Calculated properties

In the lab, ZrO2 (monoclinic, P21/c) shows a smallest direct gap of 5.3 eV (electron energy loss spectroscopy). Calculations on ferroelectric orthorhombic ZrO2 with DFT-PBEsol yield a calculated minimum direct energy gap of 3.826 eV.
With GLLB-SC, we obtain for PbHgSSe (space group R3m) (at 3 GPa) a calculated minimum direct energy gap of 1.368 eV.
With DFT-r2SCAN, we obtain for In2SiGeO7 (space group Cm) a calculated minimum direct energy gap of 3.154 eV.
With GFN1-xTB (tight binding), we obtain for a sheet of WMoS2Se2 (-0.8% biaxial strain in its plane) a calculated minimum direct energy gap of 1.864 eV.